{"formula": "Rb2LiCrI6", "sg": "P-3m1", "xc": "PET-OMat-S (machine-learned potential)", "volume [Å³ per atom]": 40.9}
{"formula": "CsAu2F7", "sg": "C2/c", "case": "(001) surface, film 12.6 angstroms in thickness", "xc": "vdW-DF3-opt1", "electron affinity [eV]": 5.93}
{"formula": "Au7Cu2", "sg": "P-62m", "case": "(10-10) surface, film 13.3 angstroms in thickness", "xc": "HSE06", "remark": "doubtful: it includes the strain energy of another functional's geometry", "surface energy [J/m²]": 1.05}
{"formula": "AuGaTe2", "sg": "I-42d", "case": "neutral oxygen in an interstitial position (O_i), 32 atoms per supercell", "xc": "r2SCAN+D3(BJ)-ATM", "computed gap between filled and empty levels [eV]": 0.165}
{"formula": "Mg2Co2Ge", "sg": "C2/m", "xc": "AM05", "density of states within about 0.4 eV of the Fermi level [states/eV per atom]": 0.647, "largest spin moment on one atom [μB]": 0.001}
{"formula": "ScPd2Ag", "sg": "P4/mmm", "xc": "PBEsol", "remark": "doubtful: the average over energy may be far from the value at the Fermi level itself, and can even change the other way", "density of states within about 0.4 eV of the Fermi level [states/eV per atom]": 0.477}
{"formula": "In5P2AsSb2", "sg": "Imm2", "xc": "PET-OMat-S (machine-learned potential)", "elastic Debye temperature [K]": 231.8}
{"formula": "HfIrCoAl", "sg": "F-43m", "case": "(110) surface, film 4.3 angstroms in thickness", "xc": "vdW-DF-cx", "work function [eV]": 3.93}
{"formula": "SrAg4", "sg": "I4/mmm", "case": "neutral silver vacancy (V_Ag) (5-fold site), supercell size: 25 atoms, chemical potential limit: Ag-rich", "xc": "optB86b-vdW", "remark": "doubtful: it includes the strain energy of another functional's geometry", "formation energy [eV]": 0.57}
{"formula": "SrTa2O6 (strontium metatantalate)", "sg": "C2/m", "measured": "SrTa2O6 (Pnma): volume 13.12 Å³/atom (diffraction)", "xc": "r2SCAN", "volume [Å³ per atom]": 14.8}
{"formula": "ZrSSe", "sg": "P2/m", "case": "sheet, 1 layer", "xc": "HSE06+D3", "ionization energy [eV]": 6.46}
{"formula": "Sr7Ca3", "sg": "P-1", "xc": "HSE06", "density of states within about 0.4 eV of the Fermi level [states/eV per atom]": 0.976}
{"formula": "BiSF", "sg": "P3m1", "case": "two-dimensional (2D) nanosheet, 1 ML", "xc": "LDA", "remark": "doubtful", "ionization energy [eV]": 7.21}
{"formula": "SrNi3Al2", "sg": "P6/mmm", "case": "germanium replacing aluminum (Ge_Al), substituted fraction x = 1/12", "xc": "r2SCAN+SOC", "density of states within about 0.4 eV of the Fermi level [states/eV per atom]": 0.439}
{"formula": "Cd2ZnSe3", "sg": "P31m", "case": "(10-10) surface, film 6.3 angstroms in thickness", "xc": "WC", "electron affinity [eV]": 3.74}
{"formula": "InSn3Se4", "sg": "P4/mmm", "case": "neutral tin on the selenium site (Sn_Se) (next to 1 In and 5 Sn), 32 atoms per supercell", "xc": "r2SCAN", "mean outward shift of the defect site's first shell of neighbours [Å]": -0.004, "largest shift of a host atom [Å]": 0.185}
{"formula": "LiSn3BiTe5", "sg": "R3m", "case": "(11-20) surface, film 8.8 angstroms in thickness", "xc": "rev-vdW-DF2", "computed smallest direct gap [eV]": 0.709}
{"formula": "MgSc4Ag", "sg": "P4/mmm", "xc": "PBEsol", "bulk modulus [GPa]": 59}
{"formula": "GeSi3", "sg": "P-4m2", "case": "arsenic replacing germanium (As_Ge) (site 1 of 2), substituted fraction x = 1/12", "xc": "HSE06", "computed widest gap near the Fermi level [eV]": 0.829, "computed gap between filled and empty levels [eV]": 0.000}
{"formula": "BaRu2O8", "sg": "C2/m", "case": "(110) surface, film 4.7 angstroms in thickness", "xc": "r2SCAN", "mean distance to the nearest neighbour [Å]": 1.818, "distance between the film's outermost nuclei [Å]": 3.773, "shortest distance between two atoms [Å]": 1.716}
{"formula": "LaVO4 (lanthanum orthovanadate)", "sg": "P2_1/c", "case": "phosphorus replacing oxygen (P_O) (site 2 of 4), substituted fraction x = 1/16", "xc": "HSE06", "substitution energy [eV]": 6.05}
{"formula": "VPtSe4", "case": "two-dimensional (2D) nanosheet", "xc": "LDA", "largest spin moment on one atom [μB]": 1.193}
{"formula": "ScMoC2", "sg": "P63/mmc", "case": "(11-20) surface, 6.2 Å film", "xc": "PET-MAD-S 1.6 (machine-learned potential)", "surface energy [J/m²]": 2.95}
{"formula": "Sc6Ag5Sn", "case": "(001) slab, approximately 7 Å thick, {110} in cubic notation, with cadmium replacing the outermost silver", "xc": "r2SCAN", "work function [eV]": 4.07}
{"formula": "Ta5S8", "sg": "C2/m", "xc": "rev-vdW-DF2", "volume [Å³ per atom]": 17.9}
{"formula": "Ti3C2Si MAX phase", "case": "germanium replacing carbon (Ge_C), substituted fraction x = 1/16", "xc": "HSE06", "density of states within about 0.4 eV of the Fermi level [states/eV per atom]": 0.259}
{"formula": "SrRuAlO6", "sg": "P312", "xc": "r2SCAN", "remark": "without LO-TO splitting", "highest zone-center phonon [cm⁻¹]": 746}
{"formula": "Sc8As3Se4", "sg": "C2/m", "case": "aluminum replacing arsenic (Al_As) (site 2 of 2), substituted fraction x = 1/6", "xc": "HSE06", "density of states within about 0.4 eV of the Fermi level [states/eV per atom]": 0.369}
{"formula": "cubic Laves phase NbCo2", "case": "arsenic replacing cobalt (As_Co), substituted fraction x = 1/16", "xc": "PBEsol", "substitution energy [eV]": -1.16}
{"formula": "Zr6TiC7", "sg": "C2/m", "case": "Hf substituting for Zr (site 1 of 3), 1 in 18", "xc": "r2SCAN", "substitution energy [eV]": -0.14}
{"formula": "PdBiAs", "sg": "P2_13", "case": "(001) surface, film 12.7 angstroms in thickness", "xc": "HSE06", "computed band gap [eV]": 0.00}
{"formula": "La6RhSb2", "sg": "P31m", "case": "neutral nitrogen in an interstitial position (N_i), 27 atoms per supercell", "xc": "HSE06", "density of states within about 0.4 eV of the Fermi level [states/eV per atom]": 0.828}